1. Zr4PtSi4 (C2/m): r2SCAN meta-GGA volume per atom 17.3 Å³/atom
2. AuTl5S2 (#140): r2SCAN meta-GGA volume per atom 27.1 Å³/atom
3. Cu2SiH2S4 (#42): HSEsol volume per atom 16.0 Å³/atom
4. Nb3Cr3BP2 (P-62m): r2SCAN meta-GGA volume per atom 12.6 Å³/atom
5. dittmarite-type KMgPO4·H2O: r2SCAN meta-GGA volume per atom 10.9 Å³/atom [measured: volume 10.95 Å³/atom (224 K, diffraction)]
6. SrMnCl4 (#14): r2SCAN+U volume per atom 27.3 Å³/atom
7. Ba2NH (#164): r2SCAN+rVV10 volume per atom 22.5 Å³/atom [measured: Ba2NH (R-3m): volume 23.97 Å³/atom (293 K, diffraction)]
8. RbMnFeF6 (F-43m): HSE06 hybrid DFT volume per atom 15.1 Å³/atom
9. Mn2Bi3 (#72): r2SCAN meta-GGA volume per atom 26.2 Å³/atom
10. Na4Fe5O10 (#2): r2SCAN+U volume per atom 11.1 Å³/atom
11. LiTl2InF6 (#225): HSE06 hybrid DFT volume per atom 15.4 Å³/atom
12. RbLiWO4 (#82): GGA-PBE volume per atom 19.8 Å³/atom
13. Zr3TiFe8 (#160): r2SCAN meta-GGA volume per atom 14.5 Å³/atom
14. Ag2BaS2 (P-3m1): GGA-PBE volume per atom 24.4 Å³/atom [measured: volume 23.97 Å³/atom (diffraction)]
15. α-PbO2-type MnF2: r2SCAN+U volume per atom 12.9 Å³/atom [measured: MnF2 (P42/mnm): volume 13.10 Å³/atom (diffraction)]
16. BaPbTi2O6 (#99): r2SCAN meta-GGA volume per atom 13.0 Å³/atom
17. Ni3GeP2 (#9): r2SCAN meta-GGA volume per atom 12.7 Å³/atom
18. Rh3Pb2S2 (#166): r2SCAN meta-GGA volume per atom 19.0 Å³/atom
19. TaVH2Se4 (#187): r2SCAN meta-GGA volume per atom 16.9 Å³/atom
20. HfTa3Te6 (#8): r2SCAN+rVV10 volume per atom 27.3 Å³/atom
21. LiBrO4 (#13): rev-vdW-DF2 volume per atom 10.6 Å³/atom
22. Sc4AsP3 (R-3m): r2SCAN meta-GGA volume per atom 19.2 Å³/atom
23. RbZn4TlSb4 (C2), no spin: r2SCAN meta-GGA volume per atom 26.8 Å³/atom
24. BaAl4S7 (#42): r2SCANh volume per atom 22.7 Å³/atom [measured: BaAl4S7 (Pmn21): volume 22.61 Å³/atom (293 K, diffraction)]
25. Tb2PtGe2 (#12): GGA-PBE volume per atom 21.3 Å³/atom
26. Eu2NF2 (#164): GGA-PBE volume per atom 16.2 Å³/atom
27. MoGeSi (#107): r2SCAN meta-GGA volume per atom 14.2 Å³/atom
28. KCrF4 (#36): GGA-PBE volume per atom 15.4 Å³/atom
29. Lu2AsH3 (#164): r2SCAN meta-GGA volume per atom 12.7 Å³/atom
30. SrPb4Te5 (#139): r2SCAN+rVV10 volume per atom 34.8 Å³/atom
31. KPbFe2O3F3 (#26): r2SCAN+U volume per atom 12.8 Å³/atom
32. HgVO3 (#2): r2SCAN+rVV10 volume per atom 14.0 Å³/atom